Calculations on the (01-18) surface plane of CdGaSbTe (R3m) with band alignment in G0W0 (on r2SCAN's bands) yield an ionization energy (G0W0) of 5.56 eV and a one-shot GW electron affinity at the most stable facet of 4.83 eV.
Calculations on the (110) surface plane of La2WN3 (Immm) with r²SCAN yield a work function of 2.86 eV.
Calculations on YNi47Cu16 (I4/mmm) with r²SCAN yield a volume of 10.9 Å^3/atom.
With r²SCAN, we obtain for Mg4NiPb (P4/nbm) a density ρ of 4.88 g cm⁻³, an energy relative to competing phases of 117 meV/atom, an E_coh per atom of 2.42 eV per atom and a N(EF) of 0.41 per eV per atom.
Calculations on HfNi4P2 (P42/mnm) with r²SCAN yield a shear modulus of elasticity of 86 GPa and an elastic modulus of 228 GPa.
With HSE, we obtain for CaGd7Ni8O16 (P-1) a heat of formation of -2.42 eV per atom.
Calculations on aluminum orthotantalate (C2/m) with G0W0 with the Bethe-Salpeter equation (from r2SCAN) (remark: estimated for the indirect exciton, with the direct one at 5.71 eV) yield a computed optical band gap (G0W0-BSE) of 5.40 eV.
With HSE06+D3, we obtain for ZnAl2GeN4 (I-42m) a heat of formation of -0.95 eV per atom.
Calculations on matlockite-type SrClF (P4/nmm) with r²SCAN yield a volume of 19.8 Å^3/atom. As measured, it has a volume of 19.74 Å³/atom (diffraction).
With r²SCAN, we obtain for Ti2VC2 (C2/m) a volume of 11.5 Å^3/atom.
Calculations on Li2In2GeSe6 (Cc) with HSE yield a computed energy band gap of 2.16 eV. When it is measured, the band gap is 2.3 eV.
With r²SCAN, we obtain for the (211) surface of MgCoAl4 (Pmma) (no spin) a work function of 4.26 eV.
Calculations on TaNi5 (Cmmm) with r2SCAN+rVV10 yield a shear modulus of elasticity of 102 GPa and an elastic modulus of 268 GPa.
Calculations on chalcopyrite AgGaS2 (I-42d) with r²SCAN yield a density ρ of 4.66 g cm⁻³, an energy relative to competing phases of -71 meV/atom and an E_coh per atom of 3.52 eV per atom. In experiments on AgGaS2 (I-42d), the density is 4.72 g/cm³ (chalcopyrite, X-ray).
With r²SCAN, we obtain for L12 Co3Pt a max. atomic moment of 2.12 μ_B, a magnetization of 1.52 T, a magnitude of the spin polarisation P at the Fermi energy of 67 % and a lowest energy among non-FM spin configurations, referenced to FM of 165 meV per magnetic atom. As measured, Co3Pt (hexagonal, P63/mmc) has a saturation magnetisation of 1.382 T.
Calculations on the (011) surface plane of La3Mg4Rh4 (Immm) with r²SCAN yield a work function of 2.86 eV.
With r²SCAN, we obtain for Heusler Au2ZrIn a magnetization M of 0.00 Bohr magnetons per atom.
With r²SCAN, we obtain for ReGe2 (C2/m) a volume of 16.1 Å^3/atom.
With an estimate of Ce³⁺'s light (r2SCAN+U ΔSCF and a learned potential's force constants, scaled to measurement), we obtain for SrMgP3O2N5 (P21/c) an estimated Ce³⁺ 5d→4f emission energy of 3.54 eV.
With r2SCAN+rVV10, we obtain for Y4Cu3Bi8 (P-4m2) a density ρ of 9.58 g cm⁻³, an energy relative to competing phases of 71 meV/atom, an E_coh per atom of 3.87 eV per atom and a N(EF) of 0.31 per eV per atom.
Calculations on LaGe3 (Cmcm) with r²SCAN yield a bulk modulus of 71 GPa.
With r2SCANh, we obtain for Sr7Mg16MnP16 (Cm) a heat of formation of -1.09 eV per atom.
With HSE, we obtain for HgCd4S5 (R3m) a computed Eg (direct) of 1.52 eV and a computed energy gap including spin-orbit interaction of 1.50 eV.
Calculations on YFe3 (R-3m) with r²SCAN yield a max. atomic moment of 2.69 μ_B, a magnetization of 1.20 T, a magnitude of the spin polarisation P at the Fermi energy of 47 % and a lowest energy among non-FM spin configurations, referenced to FM of 92 meV per magnetic atom. Experiment gives it an ordered moment of 1.77 μB (polycrystal, for Fe, 2 K, mean over Fe sites) and a saturation moment per atom of 1.31 μB.
With HSE, we obtain for Ca9Pb3O2 (P-3m1) a computed Eg (direct) of 0.67 eV and a computed energy gap including spin-orbit interaction of 0.32 eV.
Calculations on the (10-14) surface of Li4TaNb3O12 (R3) with r²SCAN yield a surface formation energy of 0.93 J/m2.
Calculations on Hf4Cd2N (Fd-3m) with r2SCAN+rVV10 yield a shear modulus of elasticity of 57 GPa and an elastic modulus of 150 GPa.
Calculations on Zr16Ge16H (Pmm2) (nonmagnetic calculation) with r²SCAN yield a heat of formation of -0.81 eV per atom.
Calculations on AgScSe2 (P212121) with HSE yield a computed energy band gap of 1.60 eV.
Calculations on Ba2Sr5B4S13 (C2/c) with r2SCAN+rVV10 yield a volume of 23.4 Å^3/atom.
Calculations on SrAs2 (P21/m) with r2SCANh yield a volume of 25.9 Å^3/atom.
With HSE, we obtain for Sn3WO6 (R-3) a computed Eg (direct) of 1.65 eV, a density ρ of 7.06 g cm⁻³ and an energy relative to competing phases of 141 meV/atom.